Computed values

GAM run on inverse perovskite Ca₃SnO, -4.5% uniaxial deformation along [111] (remark: without LO-TO splitting) finished: maximum zone-center phonon frequency (no LO-TO splitting) = 287 1/cm
MEAM (force field) run on fcc Ir (space group Fm-3m), -0.8% uniaxial deformation along [110] finished: volume per atom = 14.1 Å³/atom; vs measured: unstrained Ir (Fm-3m): volume 14.15 Å³/atom (diffraction)